Simulation summary

Crystal, Symmetry, System, lab value, Method, Remark, Result
YAu₃O₆, C2/m, -, -, LDA, -, direction-averaged hole mass m_h (harmonic mean) 1.357 mₑ
MgAuP, P63/mmc, at 8 GPa, -, HSE, -, density of states within about 0.2 eV of the Fermi energy 0.061 states/eV per atom
ordered MgGeP₁.₅As₀.₅, Pm, uniaxial [001] strain of -2%, -, r²SCAN, -, largest Ge–ligand distance in the first coordination shell 2.580 Å; mean transverse normal strain 0.561 %
Cs₃AgGe₄, Pmmn, -, -, MACE-MPA-0 (machine-learned potential), without LO-TO splitting, highest-frequency Γ mode without LO–TO splitting 230 cm⁻¹
Mo₂AlN, P6₃/mmc, -, -, SevenNet-0 (machine-learned potential), doubtful: it relaxed to a cell whose proportions differ from the given one's by over 8%, formation enthalpy -0.41 eV/atom
Rb₂Sn₂O₃, R3̄m, -, -, PBE0@PBE, -, theoretical energy gap 2.34 eV
C16H4F10N4, P-1, at 2 GPa, -, rev-vdW-DF2, doubtful, direction-averaged hole mass m_h (harmonic mean) 2.400 mₑ
Cr2AuSe4, Fd-3m, spins up-up-down-down, -, GGA-PBEsol, -, mean distance to the closest neighbouring atom 2.492 Å
Cs₄RbCuSb₂, R3̄m, uniaxial [11̄00] strain of +2%, -, PET-MAD-S 1.6 (machine-learned potential), -, strain energy -1.009 meV per atom; σ_uniaxial (tensile > 0) -0.122 GPa
Ba₂BiSb₃S₈, Cm, -, -, r²SCAN+D3(BJ), -, ρ_calc 4.715 g cm⁻³; mean distance to the closest neighbouring atom 2.549 Å; unit-cell parameter a 21.55 Å; b lattice parameter 5.420 Å; cell parameter along the c axis 6.673 Å; cell angle beta (conventional cell) 92.58 degrees
Mo₅Al₂C₃, R3̄m, -, -, r²SCAN, -, ρ_calc 7.427 g cm⁻³; mean distance to the closest neighbouring atom 2.242 Å; unit-cell parameter a 3.033 Å; cell parameter along the c axis 47.97 Å; d_avg (Mo site to first-shell neighbours) 2.130 Å
CaCoC, P4/nmm, -, -, PET-OMat-S (machine-learned potential), -, lowest ω_opt(Γ) (< 0 if imaginary) 123.5 cm⁻¹
Ca₂LaAsO₆, P2₁/c, at the lattice parameters of Ca₂LaSbO₆, -, r²SCAN, -, mean distance to the closest neighbouring atom 2.044 Å; average of the 6 shortest interatomic distances from the As site 1.890 Å
LaFeAl₂O₆, P4/mmm, -, -, GGA-PBEsol, not the ground state, atomic volume 10.1 Å3/atom
Nb₂W₃TiC₆, P4mm, -, -, BLYP, -, density of states within about 0.4 eV of the Fermi energy 0.436 states/eV per atom
Ni₂AgS₄, Fd3̄m, -, -, SevenNet-0 (machine-learned potential), -, atomic volume 17.1 Å3/atom
C₄H₆S₄, P2₁/c, -, "volume 13.47 Å³/atom (293 K, diffraction)", vdW-DF2, -, atomic volume 13.7 Å3/atom
ordered PuAs₀.₇₅P₀.₂₅, Pm3̄m, -, -, LDA (VWN), -, magnetic moment per atom 2.48 μ_B/atom
Zr₃PbC, Cmcm, -, -, HSE, -, theoretical energy gap 0.00 eV
CdI2-type NiO₂, -, shear strain of +2.25% between the [112̄0] and [11̄00] directions, -, rev-vdW-DF2, doubtful, direction-averaged hole mass m_h (harmonic mean) 3.199 mₑ
Y₃NbO₇, Pnma, -, -, r²SCAN+D3(BJ)-ATM, -, formation enthalpy -3.67 eV/atom
SrRuTeO₆, P312, -, -, r²SCAN+SOC, -, maximum local spin moment 1.527 μ_B; largest orbital moment magnitude on any atom 0.030 μ_B
La₄BiSe₂S, Fmmm, -, -, r²SCAN, -, formation enthalpy -2.01 eV/atom
InSCl, R3m, -, -, PET-MAD-S 1.6+D3(BJ) (machine-learned potential), -, atomic volume 27.6 Å3/atom